DFT results

Y3Au2 (space group Cmmm) by r²SCAN → atomic volume 26.7 Å^3/atom [experimental value: Y3Au2 (P4/mbm): volume 25.38 Å³/atom (293 K, diffraction)]
CsRbTe (cesium rubidium telluride) (space group P4/nmm) by PET-MAD-S 1.6 (machine-learned potential) → lowest zone-center optical phonon frequency (negative if imaginary) 42.09 cm^-1